Simulation summary

With WC, we obtain for CaLaZn (space group I4mm) (remark: doubtful: it includes the strain energy of another functional's geometry) a formation enthalpy of -0.16 eV per atom.

Calculations on CuIrLa (space group Imma, orthorhombic) with PET-MAD-S 1.6 (machine-learned potential) yield an isotropic shear modulus μ (Hill approximation) of 30.48 GPa, a Young's modulus (Voigt–Reuss–Hill average) of 84.68 GPa, a ν (Hill average) of 0.389, a longitudinal wave velocity of the polycrystalline aggregate of 3.738 km/s, a transverse acoustic velocity v_T in polycrystalline form of 1.593 km/s and an elastic-constant Debye temperature T_D of 203.8 K.

Calculations on Hg3S2Se (space group P63mc) (on the lattice of Cd3S2Se) with DFT-r2SCAN yield a ⟨d_NN⟩ of 2.570 Å and an avg. NN distance at the Hg site (4 neighbors) of 2.588 Å.

Calculations on SnHf4S3Se7 (space group P3m1, trigonal) with HSE06+D3 yield an average volume per atom of 24.9 Å³/atom.

With DFT-r2SCAN, we obtain for Al2In (space group P-3m1, trigonal) (-1% biaxial strain parallel to (0001)) a lowest zone-center optical phonon frequency (negative if imaginary) of 45.16 1/cm.

With DFT-r2SCAN, we obtain for Ni6SnMn (space group P4/mmm, tetragonal) an average volume per atom of 11.9 Å³/atom.

With DFT-PBEsol, we obtain for Mo4Ni (space group Fmmm) a formation enthalpy of 0.03 eV per atom.

Calculations on NbScN2 (space group P-3m1, trigonal) with DFT-PBEsol yield a formation enthalpy of -1.70 eV per atom.

Calculations on Cu3AsSe4 (space group Pm, monoclinic) with DFT-PBEsol yield an average volume per atom of 21.2 Å³/atom.

Calculations on MoV2TaO6 (space group R3, rhombohedral) with DFT-HSE06 (remark: doubtful) yield a maximum atom-resolved spin moment of 2.108 μB.

Calculations on AlLaF6 (space group Fm-3m, cubic) (-2% uniaxial deformation along [110]) with DD-RSH-CAM yield a theoretical band gap of 14.07 eV.

Calculations on BaLaSn2O6 (space group P4/mmm) with DFT-PBEsol yield an average volume per atom of 14.5 Å³/atom.

With DFT-r2SCAN, we obtain for ordered TaW0.8Mo0.2 (space group P4/mmm, tetragonal) (+1.5% uniaxial deformation along [110]) a near-Fermi-level density of states (DOS, window half-width ≈ 0.2 eV) of 0.683 states/eV per atom, a strain energy E_s of 2.402 meV atom⁻¹ and a tension-positive uniaxial stress of 2.932 GPa.

Calculations on PdIrCoY4 (space group P2/m, monoclinic) with DFT-r2SCAN yield a formation enthalpy of -0.56 eV per atom.

Calculations on AlNi2 (space group Pnma, orthorhombic) (with the lattice vectors of Pd2Al) with DFT-PBEsol yield a near-Fermi-level density of states (DOS, window half-width ≈ 0.4 eV) of 0.864 states/eV per atom.

With DFT-r2SCAN, we obtain for Pb2STe (space group Cm) a formation enthalpy of -0.56 eV per atom.

With DFT-r2SCAN, we obtain for SnCo4Nb8Sb3 (space group Cm, monoclinic) (-1.2% biaxial strain parallel to (100)) a maximum first-shell bond length around antimony of 2.921 Å and an out-of-plane strain ε_⊥ for the (100) orientation of 0.768 %.

Calculations on Mg4Pd3Cu (space group Cmmm) with DFT-r2SCAN yield an average volume per atom of 15.6 Å³/atom.

With MS-PBEl, we obtain for Cd3SbBr3 (space group Pm, monoclinic) a hole conductivity effective mass (directional harmonic mean) of 0.228 m0.

With HSE06+D3, we obtain for C2N2O6Se2 (space group C2/c, monoclinic) a theoretical E_g (direct) of 5.113 eV.

Calculations on anti-CdI2-type dititanium monoxide (-2% uniaxial deformation along [1-100]) with SCAN yield a near-Fermi-level density of states (DOS, window half-width ≈ 0.2 eV) of 0.335 states/eV per atom and a mean carrier speed at the Fermi energy of 4.129 10⁵ m/s.

Measurements on Mn3B4 (Immm) at ambient pressure find a volume of 8.24 Å³/atom (diffraction). Calculations on Mn3B4 (space group Immm, orthorhombic) (under 4 GPa) with DFT-PBEsol yield an average volume per atom of 7.6 Å³/atom.

Calculations on MgPbSSe (space group Cm, monoclinic) with DFT-r2SCAN yield a theoretical band gap of 1.08 eV.

Calculations on Mn4CaBaAs4 (space group Pm, monoclinic) with PBEsol+DMFT yield a largest local d moment surviving at long times in the paramagnet of 3.138 μB and a largest instantaneous d-shell moment m_inst of 3.393 μB.

Calculations on Pt6Ag3Ni2Co (space group Pm, monoclinic) with EAM (force field) yield a bulk modulus B_0 of 193 GPa.

With MACE-MPA-0 (machine-learned potential), we obtain for Zr2CoN2 (space group I4/mmm) an average volume per atom of 12.2 Å³/atom.

With PET-OMat-S (machine-learned potential), we obtain for Cr8Sn (space group I4/mmm) a formation enthalpy of 0.36 eV per atom.

Calculations on ScBa2C4 (space group I4/mmm, tetragonal) with DFT-PBEsol yield a near-Fermi-level density of states (DOS, window half-width ≈ 0.2 eV) of 0.636 states/eV per atom.

With DFT-HSE06, we obtain for Cd7Al (space group Fm-3m) an average volume per atom of 21.7 Å³/atom.

With PET-OMat-S (machine-learned potential), we obtain for Pb4SnS2Se3 (space group R-3m) an elastic stiffness constant C44 of 38.61 GPa, a ν (Hill average) of 0.286, a longitudinal wave velocity of the polycrystalline aggregate of 3.302 km/s, a transverse acoustic velocity v_T in polycrystalline form of 1.809 km/s and an elastic-constant Debye temperature T_D of 196.8 K.

Calculations on Ru2YAsP (space group I4mm, tetragonal) with PET-OMat-S (machine-learned potential) yield an average volume per atom of 16.7 Å³/atom.

With PET-OMat-S (machine-learned potential), we obtain for MnInLi2Se4 (space group P2/m, monoclinic) a formation enthalpy of -0.76 eV per atom.